DFT results

Q: What does r2SCAN+D4 give for a free-standing 2D crystal of Sb<sub>2</sub>Se<sub>2</sub>Te (#160) (2 layers) (remark: doubtful)?
A: The E<sub>vac</sub> − E<sub>VBM</sub> is 4.62 eV.

Task: estimate the HSE06 result for a sheet of MoAsF (R3m) (1 layer) (remark: doubtful).
Answer: E<sub>vac</sub> − E<sub>VBM</sub> 6.25 eV

Task: estimate the PBE result for the (001) surface of MgO (Fm-3m) (10.4 Å film).
Answer: E<sub>vac</sub> − E<sub>VBM</sub> 5.16 eV
When MgO (Fm-3m) is measured, the ionisation energy is 6.7 eV (MIES).

Q: What does PBE give for the (0001) surface of InCu3O2 (R-3m) (9.8 Å film)?
A: The E<sub>vac</sub> − E<sub>VBM</sub> is 4.48 eV.

Q: What does PBEsol give for the (11-20) face of Cd<sub>2</sub>SeTe (#156) (6.7 Å film)?
A: The E<sub>vac</sub> − E<sub>VBM</sub> is 5.62 eV.

Task: estimate the PBE result for a free-standing 2D crystal of MoW<sub>2</sub>S<sub>6</sub> (#8) (2 layers).
Answer: E<sub>vac</sub> − E<sub>VBM</sub> 5.27 eV

Q: What does PBE give for the (010) face of Na<sub>2</sub>CoRuO<sub>4</sub> (#12) (6.1 Å film)?
A: The E<sub>vac</sub> − E<sub>VBM</sub> is 3.42 eV.

Q: What does r²SCAN give for a sheet of rhombohedral Bi2Se3 (R-3m) (1 layer)?
A: The E<sub>vac</sub> − E<sub>VBM</sub> is 6.17 eV.

Task: estimate the PBE result for the (110) face of zincblende gallium arsenide (10.0 Å film).
Answer: E<sub>vac</sub> − E<sub>VBM</sub> 4.83 eV
When the (110) surface of GaAs (F-43m) is measured, the ionisation energy is 5.47 eV ((110) face).

Q: What does PBE give for the (100) face of InAlO<sub>3</sub> (#12) (12.6 Å film)?
A: The E<sub>vac</sub> − E<sub>VBM</sub> is 6.65 eV.

Task: estimate the HSE06 result for a free-standing 2D crystal of PbSb<sub>2</sub>Te<sub>4</sub> (#166) (2 layers).
Answer: E<sub>vac</sub> − E<sub>VBM</sub> 4.99 eV

Task: estimate the r²SCAN result for the (10-10) face of wurtzite aluminum nitride (8.1 Å film).
Answer: E<sub>vac</sub> − E<sub>VBM</sub> 5.84 eV
Experiment gives AlN (P63mc) an ionisation energy of 9.5 eV (air-exposed epitaxial film, unchanged after sputter and anneal, synchrotron ARUPS).

Task: estimate the rev-vdW-DF2 result for the (10-11) face of ilmenite-type lithium niobate (#148) (17.3 Å film).
Answer: E<sub>vac</sub> − E<sub>VBM</sub> 7.70 eV

Task: estimate the PBE result for the (11-20) facet of Cd3SSeTe (P3m1) (6.6 Å thick layer).
Answer: E<sub>vac</sub> − E<sub>VBM</sub> 5.59 eV

Task: estimate the PBEsol result for the (10-10) face of rhombohedral aluminum fluoride (7.1 Å film).
Answer: E<sub>vac</sub> − E<sub>VBM</sub> 9.75 eV

Task: estimate the PBE result for a free-standing 2D crystal of Pb<sub>2</sub>Sn<sub>2</sub>SO<sub>3</sub>.
Answer: E<sub>vac</sub> − E<sub>VBM</sub> 4.47 eV

Task: estimate the LDA result for a sheet of Sb8Se6Te3S3 (remark: doubtful).
Answer: E<sub>vac</sub> − E<sub>VBM</sub> 5.05 eV

Task: estimate the PBEsol+D3(BJ) result for the (110) surface of LiI (Fm-3m) (6.4 Å film).
Answer: E<sub>vac</sub> − E<sub>VBM</sub> 5.40 eV
Experiment gives LiI (Fm-3m) an ionisation energy of 7.3 eV (photoemission threshold).

Task: estimate the LDA result for a (100) film of NaAlSi (about 8 Å thick).
Answer: E<sub>vac</sub> − E<sub>VBM</sub> 3.50 eV

Task: estimate the revPBE result for a free-standing 2D crystal of MnNiCl<sub>4</sub>.
Answer: E<sub>vac</sub> − E<sub>VBM</sub> 6.31 eV

Task: estimate the PBE+D3 result for a free-standing 2D crystal of As<sub>2</sub>Sb<sub>2</sub>SeTe<sub>5</sub> (#6) (2 layers) (remark: doubtful).
Answer: E<sub>vac</sub> − E<sub>VBM</sub> 4.46 eV

Q: What does HSE06@PBE give for the (111) face of sodium oxide (#225) (19.2 Å film)?
A: The E<sub>vac</sub> − E<sub>VBM</sub> is 4.34 eV.

Task: estimate the HSE06@PBE result for the (11-20) surface plane of indium gallium aluminum nitride (InGaAl2N4) (P3m1, trigonal) (4.8 Å thick layer).
Answer: E<sub>vac</sub> − E<sub>VBM</sub> 6.14 eV

Q: What does LDA give for the (100) surface of MgZn4S5 (Imm2) (3.8 Å film)?
A: The E<sub>vac</sub> − E<sub>VBM</sub> is 6.50 eV.

Task: estimate the PBE result for the (11-20) face of Ga<sub>2</sub>AsSb (#160) (6.3 Å film).
Answer: E<sub>vac</sub> − E<sub>VBM</sub> 4.77 eV

Q: What does revPBE give for a (001) surface slab of Sc<sub>2</sub>InN<sub>3</sub> (about 10 Å thick ({110} on the underlying cubic axes))?
A: The E<sub>vac</sub> − E<sub>VBM</sub> is 3.32 eV.

Q: What does r2SCAN+D3(BJ) give for a free-standing 2D crystal of In<sub>2</sub>Ga<sub>4</sub>Se<sub>3</sub>S<sub>3</sub> (#8) (2 layers) (remark: doubtful)?
A: The E<sub>vac</sub> − E<sub>VBM</sub> is 6.07 eV.

Task: estimate the HSE06 result for a free-standing 2D crystal of W<sub>4</sub>TeS<sub>7</sub> (remark: doubtful: the step to a band edge, which was taken from another method's bands, may not hold here).
Answer: E<sub>vac</sub> − E<sub>VBM</sub> 5.93 eV

Task: estimate the HSE06@PBE result for the (001) face of GaAlS<sub>3</sub> (#12) (20.6 Å film).
Answer: E<sub>vac</sub> − E<sub>VBM</sub> 7.20 eV

Task: estimate the PBE result for the (100) face of TiWO<sub>5</sub> (#31) (9.5 Å film).
Answer: E<sub>vac</sub> − E<sub>VBM</sub> 6.58 eV

Task: estimate the LDA result for the (100) face of beta-lithium sulfate (8.1 Å film).
Answer: E<sub>vac</sub> − E<sub>VBM</sub> 7.39 eV

Task: estimate the PBEsol+D3 result for a free-standing 2D crystal of Ga<sub>2</sub>TeSe (#160) (3 layers) (remark: doubtful).
Answer: E<sub>vac</sub> − E<sub>VBM</sub> 5.24 eV